Calculated properties

1. PtNi3Ge2Si2 [Pm]: SevenNet-l3i5 (machine-learned potential) Voigt–Reuss–Hill shear modulus 43.16 GPa, Young's modulus (Voigt–Reuss–Hill average) 118.0 GPa
2. tetragonal rutile O2Sn, +2.4% shear, axes [100] and [001]: AM05 (remark: without LO-TO splitting) highest-frequency Γ mode without LO–TO splitting 718 cm-1; vs experiment: unstrained O2Sn (rutile, P42/mnm): highest zone-centre phonon = 779.5 cm⁻¹ (powder, 80 K, Raman spectroscopy)
3. double perovskite Ba2NbO6Sc, (001)-plane biaxial strain: -0.8%: PBEsol volume 14 Å³ per atom
4. L12 FeNi3 [Pm-3m], -2% biaxial strain in the (001) plane: PBEsol N(E) within ~0.2 eV of EF 0.757 states/eV per atom, spin polarization ratio near the Fermi energy -59.37 %, largest local spin magnetic moment μ_spin 2.808 Bohr magnetons, strain energy 8.660 meV per atom, mean in-plane stress σ∥ (positive = tensile) -6.746 GPa; vs experiment: unstrained Fe0.25Ni0.75 (Pm-3m): ordered moment = 3.1 μB (single crystal, for Fe, 300 K, atomically ordered, neutron scattering)
5. Ga5InP6 [No. 156]: GFN1-xTB (tight binding) lowest optical-branch frequency at the BZ center (negative for an imaginary mode) 39.80 cm-1
6. Al3As2Sb [P3m1]: r2SCAN calculated energy band gap 1.1 eV
7. AsBaCdF [No. 129], +1% [001] uniaxial strain: r2SCAN calculated energy band gap 1.4 eV
8. Co11GeSi4 [Pm-3m]: PBE formation energy per atom -0.2 eV/atom
9. SnSi3O8 [P3m1]: MACE-MPA-0 (machine-learned potential) formation energy per atom -2.5 eV/atom
10. GaB3P4 [P-43m], P-43m order: PET-OMat-S (machine-learned potential) volume 14 Å³ per atom
11. wurtzite CdSe [P63mc]: PBEsol+D3(BJ) calculated direct gap Eg,dir 0.793 eV; vs experiment: band gap = 1.75 eV (wurtzite, 300 K)
12. Bi3Eu [No. 123], (001)-plane biaxial strain: -1.5%: r2SCAN calculated energy band gap 0.0 eV
13. HfZrC2 [R-3m]: PBE volume 13 Å³ per atom
14. Co5Fe8Pd3 [No. 35], (001)-plane biaxial strain: +3%: PBE volume 13 Å³ per atom
15. CO8SiSn2 [No. 5]: PBEsol+D3(BJ) conduction-band effective mass 0.62 m_e
16. Ga3As2Sb [I-4m2]: HSEsol calculated direct gap Eg,dir 0.500 eV
17. CaGe2 [No. 65]: PBE+D3 N(E) within ~0.2 eV of EF 0.402 states/eV per atom
18. ordered Cd0.5Zn0.5Se [No. 156]: PET-OMAD-S (machine-learned potential) B0 55 GPa
19. S2Ta, atomically thin sheet, in-plane strain: -1%, biaxial: MS2 work function φ 6.0 eV
20. Na2Te [No. 194], under an applied pressure of 0.5 GPa: PBE calculated direct gap Eg,dir 0.988 eV
21. ordered MoS1.5Se0.5 [No. 156], under uniaxial strain of +3.6% in the [1-100] direction, other dimensions fixed: GW (G₀W₀@PBE) calculated energy band gap 0.9 eV; vs experiment: MoS1.5Se0.5 (alloy, P63/mmc): optical gap = 1.79 eV (1 layer, photoluminescence)
22. Pb4C3Ge [P-4m2]: PBEsol (remark: doubtful) N(E) within ~0.2 eV of EF 0.170 states/eV per atom
23. CrLiO2 [No. 12]: PBEsol density 4.457 g/cm3, ⟨dNN⟩ 2.001 Å, lattice parameter along the a axis 4.851 Å, unit-cell edge length b 2.905 Å, c-axis lattice parameter 5.077 Å, conventional unit-cell parameter β 108.7 deg
24. GeHf2O8Si [No. 35]: PBE calculated direct gap Eg,dir 2.457 eV